First-principles data

compound & space group & case & method & computed energy band gap [eV] & lab value \\
\hline
Mg$_4$ZnS$_3$Se$_2$ & R3m & +1% biaxial strain in the (0001) plane & HSE06 & 3.23 & - \\
Ge$_3$Sn$_2$S$_5$Se$_5$ & P3m1 & - & SOGGA & 0.00 & - \\
BSeCl & Amm2 & - & RS-DDH & 3.80 & - \\
Sn4GeTe5 & I4 & +2.25% shear strain between [100] and [001] & HISS & 0.54 & - \\
clinosafflorite (cobalt diarsenide) & - & - & HSE06 & 0.24 & band gap 0.35 eV (thermal gap, approximate) \\
Ag$_5$In & P2/m & - & HSE06 & 0.00 & - \\
SrMgZnGa$_2$ & I$\bar{4}$m2 & at 2 GPa & HISS & 0.00 & - \\
ordered PbS$_{0.25}$Te$_{0.75}$ & C2/m & - & HSE06 & 1.11 & - \\
BaIr$_2$Cu & R3m & -3.6% biaxial strain in the (0001) plane & HSE06 & 0.00 & - \\
ordered SnS$_{1.5}$Se$_{0.5}$ & Ima2 & -3% biaxial strain in the (001) plane, other dimensions held & HISS & 1.59 & - \\
Al$_3$BP$_4$ & P$\bar{4}$m2 & - & TM & 0.95 & - \\
rubidium hexafluorotantalate(V) & Fm$\bar{3}$m & +3% uniaxial strain along [111], other dimensions held & r²SCAN & 7.27 & - \\
Ca$_2$Al$_2$Se$_5$ & P$\bar{3}$m1 & +1.5% biaxial strain in the (0001) plane & HISS & 2.05 & - \\
CaZnAsI & R$\bar{3}$m & - & r²SCAN0 & 2.41 & - \\
Pb$_2$Ti$_3$O$_8$ & C2/m & +0.5% biaxial strain in the (010) plane & HSE06 & 2.94 & - \\
silver aluminum ditelluride & I$\bar{4}$2d & - & mBEEF & 1.70 & band gap 2.27 eV (300 K, room-temperature measurement quoted from Tell et al.) \\
Ag$_3$Hg$_2$In$_3$Te$_8$ & P$\bar{4}$ & - & HSE06 & 0.67 & - \\
Ni3Sn-type Ni$_3$In & - & +4.5% biaxial strain in the (11-20) plane, other dimensions held & PBEsol & 0.00 & unstrained Ni3In (P63/mmc): band gap 0 eV (a metal, no gap) \\
La$_3$YAs$_4$ & Cmmm & - & HSE06 & 0.00 & - \\
In$_3$Ga$_2$AlP$_6$ & C222 & on the lattice of In3Ga2AlAs6 & mBEEF & 1.05 & - \\
Hf2NbAu & P4/mmm & - & PBEsol+DMFT & 0.00 & - \\
indium orthotantalate & I4$_1$md & - & r²SCAN+D3(BJ) & 3.32 & - \\
MgHg$_3$SeTe$_3$ & R3m & -0.8% biaxial strain in the (0001) plane & HISS & 0.49 & - \\
SrCdS2O8 & R-3 & on the lattice of SrMgS2O8 & RS-DDH & 8.51 & - \\
La$_2$Ni$_2$Ga & Immm & on the lattice of Y2Ni2Ga & HSE06 & 0.00 & - \\
SbNO & Cc & - & optB86b-vdW & 1.08 & - \\
CsCuCdS$_2$ & Cmme & - & HSE06 & 3.11 & - \\
Sr3MgAg2 & P4/mmm & - & SG4 & 0.00 & - \\
LiRuF$_6$ & P312 & +3% biaxial strain in the (11-20) plane & QSGW & 6.81 & - \\
Ba$_2$LaTaO$_6$ & R$\bar{3}$ & -3% biaxial strain in the (0001) plane, other dimensions held & HSEsol & 5.22 & - \\
YCuS$_2$ & R$\bar{3}$m & - & HSE06 & 3.02 & - \\
rock-salt aluminium nitride & - & - & evGW0@r²SCAN & 6.86 & AlN (P63mc): band gap 6.02 eV (298 K, direct) \\